Simulation summary

| Crystal | Symmetry | Case | Theory | Remark | Result | experiment |
|---|---|---|---|---|---|---|
| monoclinic Ge2HfN4 | Cc | +1.5% (100) biaxial strain | DFT-PBEsol | - | volume 11.9 Å³/atom | - |
| tetragonal ScTaO4 | I-4m2 | - | DFT-PBE | - | theoretical E_gap 2.81 eV | - |
| tetragonal CaCu2O4 | I41/a | -3% (001) biaxial strain | MACE-MPA-0 (machine-learned potential) | - | E(ε) − E(0) 13.15 meV per atom; average in-plane stress (tensile positive) -6.526 GPa | - |
| SbAuPdSn | P3m1 | - | DFT-PBE | - | volume 22.4 Å³/atom | - |
| Ca2SnPBr3 | P4/mmm | -0.75% uniaxial strain along [100] | SevenNet-l3i5 (machine-learned potential) | - | volume 29.4 Å³/atom | - |
| cubic Sn3N4 | I-43d | - | DFT (LDA) | without LO-TO splitting | highest optical phonon frequency at Γ 733 cm^-1 | - |
| rhombohedral ordered WSe0.25S1.75 | R3m | +0.5% (0001) biaxial strain | HSE06@PBE | - | theoretical minimum direct energy gap 2.103 eV | - |
| pyrochlore La2Hf2O7 | Fd-3m | - | PET-OMat-S+D3(BJ) (machine-learned potential) | - | volume 14.1 Å³/atom | - |
| monoclinic SiC | Cm | - | DFT (r2SCAN) | doubtful: it includes the strain energy of another functional's geometry | formation energy 0.47 eV/atom | SiC (3C, F-43m): formation enthalpy -62.7 kJ/mol (298 K) |
| rhombohedral PdCoOS | R3m | +2% (11-20) biaxial strain | LAK | - | mean Fermi speed 4.624 10⁵ m/s; E(ε) − E(0) 10.63 meV per atom; average in-plane stress (tensile positive) 5.959 GPa | - |
| cubic GeHfO4 | F-43m | - | MACE-MPA-0 (machine-learned potential) | - | Voigt–Reuss–Hill shear modulus 17.04 GPa; modulus of elasticity (Hill average) 48.19 GPa; C11 107.0 GPa; C12 85.94 GPa; C44 23.52 GPa; ν_H 0.414 | - |
| MnCd3 | P4/mmm | +2.25% shear strain between [100] and [001] | DFT-PBE | - | net magnetic moment μ 0.00 Bohr magnetons per atom | - |
| hexagonal perovskite RbNiCl3 | - | -2.25% (0001) biaxial strain | PW91 | - | largest single-site spin moment (m_max) 1.480 Bohr magnetons | unstrained RbNiCl3 (P63/mmc): ordered moment 1.3 μB (for Ni, at a low temperature, by neutron scattering) |
| monoclinic ordered PtGe0.375Si0.625 | Pm | - | SevenNet-l3i5 (machine-learned potential) | - | formation energy -0.62 eV/atom | - |
| Pb2HfZrO6 | P4/mmm | - | DFT-PBEsol | - | theoretical minimum direct energy gap 2.328 eV | - |
| NaCl-type NaI | - | - | DFT (LDA) | without LO-TO splitting | highest optical phonon frequency at Γ 131 cm^-1 | NaI (Fm-3m): highest zone-centre phonon 115 cm⁻¹ (film, far-infrared transmission) |